First-principles data

Task: estimate the r2SCAN result for the (01-15) surface of La2NiCoO6 [R-3] (remark: may be polar).
Answer: surface energy γ 1.43 J m-2

Task: estimate the r2SCAN result for ilmenite CdTiO₃ [R3̄].
Answer: net magnetization 0.00 μ_B/atom

Task: estimate the r2SCAN+rVV10 result for Cs₂PSe₅ [P1̄].
Answer: B0 14 GPa

Task: estimate the r2SCAN+rVV10 result for Y₃N₂ [R3̄m].
Answer: surface energy γ of the lowest-energy face in its most stable termination 1.17 J m-2 and work function Φ for the most stable facet and termination 3.62 eV

Task: estimate the r2SCAN result for Ir₃InGa₂ [P3̄m1].
Answer: density 15.38 g/cm³, formation energy ΔEcp relative to the most competing phases 101 meV per atom, E_coh 5.18 eV per atom and D(EF) 0.42 per eV per atom

Task: estimate the r2SCAN+rVV10 result for the (3 1 1̄) facet of Be₂Ge₂AsP₃ [C2] (remark: may be polar).
Answer: surface energy γ 1.35 J m-2

Task: estimate the r2SCAN+rVV10 result for Tl₄CaCl₆ [R3̄c].
Answer: B0 24 GPa

Q: What does r2SCAN give for Sc₆VO₁₂ [R3̄]?
A: The ΔHf is -3.43 eV per atom.

Q: What does r2SCAN give for the (011) surface of YPdCu [Cmcm]?
A: The workfunction is 3.30 eV.

Q: What does r2SCAN+U give for Ca₂V₃O₉ [Cc]?
A: The volume per atom is 12.4 Å³/atom.

Q: What does r2SCAN give for HfSi [Cmcm]?
A: The volume per atom is 16.9 Å³/atom.
As measured, HfSi (Pnma) has a volume of 16.97 Å³/atom (diffraction).

Q: What does r2SCAN give for the (10-11) surface of CaAl2Si2-type BaMg2As2 [P-3m1]?
A: The valence band maximum below the vacuum level is 3.80 eV.

Q: What does LDA give for Ta₃AlC₂ MAX phase?
A: The volume per atom is 12.8 Å³/atom.
As measured, it has a volume of 13.32 Å³/atom (293 K, diffraction).

Q: What does r2SCAN give for AgSi₁₅C₁₆ [I4̄3m]?
A: The calculated VBM–CBM gap is 0.52 eV.

Q: What does HSE06 give for MgGeO₃ [Pbca]?
A: The calculated minimum vertical gap between the valence and conduction bands is 4.99 eV and the calculated band gap including spin-orbit coupling is 4.99 eV.
As measured, it has an optical gap of 5.68 eV (polycrystal, 295 K, diffuse reflectance).

Q: What does r2SCAN give for the (1 0 0) facet of Mo₆Fe₃NiN₂ [P2₁]?
A: The workfunction is 4.29 eV.

Task: estimate the r2SCAN result for Pd32B [Pm-3m] (no spin).
Answer: volume per atom 14.7 Å³/atom

Q: What does HSE06 give for orthorhombic SrZrO₃ [Pnma]?
A: The net magnetization is 0.00 μ_B/atom.

Task: estimate the r2SCAN result for Ag₂ZnGaF₇ [Imma].
Answer: calculated VBM–CBM gap 1.93 eV

Q: What does r2SCAN give for Mg2HfTa3N6 [P63/mcm]?
A: The density is 11.29 g/cm³, the formation energy ΔEcp relative to the most competing phases is -19 meV per atom, the E_coh is 6.71 eV per atom and the D(EF) is 0.19 per eV per atom.

Q: What does r2SCAN+rVV10 give for Cu2BeGeSe4 [I-42m]?
A: The density is 5.43 g/cm³, the formation energy ΔEcp relative to the most competing phases is 35 meV per atom, the E_coh is 3.80 eV per atom and the D(EF) is 0.01 per eV per atom.

Q: What does r2SCAN give for a Clᵢ center in TaGe [P2₁3]?
A: The Eb of one added Cl atom is -3.68 eV, the lattice volume expansion due to a single chlorine interstitial is 22.4 Å³ and the ΔM_tot of the cell on adding one Cl atom is 0.00 μ_B.

Q: What does r2SCAN give for NaGaTe₂ [I4̄2d]?
A: The net magnetization is 0.00 μ_B/atom.

Task: estimate the r2SCAN+rVV10 result for La4Zn2O [Fd-3m].
Answer: net magnetization 0.00 μ_B/atom

Task: estimate the HSE06 result for BaSiN2 [Cmce].
Answer: calculated minimum vertical gap between the valence and conduction bands 4.30 eV, density 5.30 g/cm³ and formation energy ΔEcp relative to the most competing phases -130 meV per atom
Measurements on BaSiN2 (Cmce) find a band gap of 4.1 eV (powder, diffuse reflectance).

Task: estimate the a learned potential, on slabs that it relaxed and DFT didn't result for KIn4 [I4/mmm] (face: (0 0 1)).
Answer: ⟨γ⟩_Wulff (MLIP-relaxed slabs, not DFT-relaxed) 0.60 J m-2, area fraction of the dominant facet family in the Wulff shape (MLIP-relaxed slabs, no DFT relaxation) 45 %, flatness of the Wulff construction from slabs optimized with a machine-learned interatomic potential and not with DFT 1, Wulff shape elongation (MLIP-relaxed slabs, no DFT relaxation) 1.17, ECS sphericity from MLFF-relaxed slabs without DFT relaxation 0.96 and Wulff area fraction of {001} from slabs relaxed with a machine-learned potential and not with DFT 4 %

Task: estimate the r2SCAN result for SmCuW₂O₈ [P1̄].
Answer: modulus of rigidity (G) 45 GPa and E-modulus 118 GPa

Q: What does r2SCAN+U give for CaBi₆V₄O₂₀ [P1̄]?
A: The ΔHf is -2.07 eV per atom.

Task: estimate the RPBE result for Zr₂Si [I4/mcm] (remark: −2.26 eV and −2.05 eV on other faces).
Answer: RPBE Ead(OH) -1.867 eV

Q: What does r2SCAN give for the (100) surface of CeGeO4 [I41/amd]?
A: The surface energy γ is 0.73 J m-2.

Task: estimate the r2SCAN result for Sc₄Se₃S₂ [C2/m].
Answer: calculated VBM–CBM gap 0.00 eV

Q: What does r2SCAN give for the (112̄3) facet of Hf₆N [P3̄1c]?
A: The surface energy γ is 2.17 J m-2.